Computed values

WNbSe3Te (P3m1), +2% biaxial strain in the (0001) plane | rev-vdW-DF2 | computed energy band gap: 0.00 eV
AgCuAu2Sn2 (Immm), -0.75% uniaxial strain along [001] | GGA-PBE | computed energy band gap: 0.00 eV
Ge2SbAsTe5 (P3m1), +0.75% biaxial strain in the (0001) plane | HSE06@PBE (remark: doubtful: the step to a band edge, which was taken from another method's bands, may not hold here) | computed energy band gap: 0.35 eV
trigonal Al2PSb (P3m1), uniaxially strained by -3% along [11-20] | HSE06@PBE | computed energy band gap: 0.73 eV
rhombohedral Si7Sn3 (R3m), (0001) biaxial strain, ε = -1.6% | r2SCAN+rVV10 (remark: doubtful: the gap is so narrow that the bands may be crossed or inverted) | computed energy band gap: 0.12 eV
tetragonal LaNaO6Zr2 (I-42m) | LAK | computed energy band gap: 4.34 eV
MoReS2Se2, sheet, +4.5% uniaxial strain in its plane, at right angles to a shortest lattice vector, other dimensions held | WC | computed energy band gap: 0.00 eV
monoclinic PtS4Sn (P2/m) | GGA-PBE | computed energy band gap: 0.67 eV
O3Tl4, sheet, biaxial in-plane strain ε = +2% | HSE06@PBE | computed energy band gap: 1.68 eV
orthorhombic Co3Fe3Pt2 (Pmmm) | LDA | computed energy band gap: 0.00 eV
rhombohedral C (R-3) | GW (G0W0@PBE) | computed energy band gap: 4.56 eV [expt.: C (diamond): band gap = 5.47 eV (near room temperature)]
BiGaSe2Te, sheet, on the lattice of BiSbSe2Te | GGA-PBEsol | computed energy band gap: 0.41 eV
CuAu-ordered AlGaN2 (P-4m2) | HSE | computed energy band gap: 3.94 eV
LiH (Fm-3m) | HSE06@PBE | computed energy band gap: 3.97 eV
rhombohedral AlLaO3 (R-3c), under 3 GPa pressure | LDA | computed energy band gap: 3.85 eV [expt.: AlLaO3 (R-3c) at ambient pressure: band gap = 5.6 eV (single crystal, optical measurement)]
B20 CoSi | PBEsol0 (remark: doubtful: the run may have ended in a false, metastable or unconverged electronic or spin state) | computed energy band gap: 0.80 eV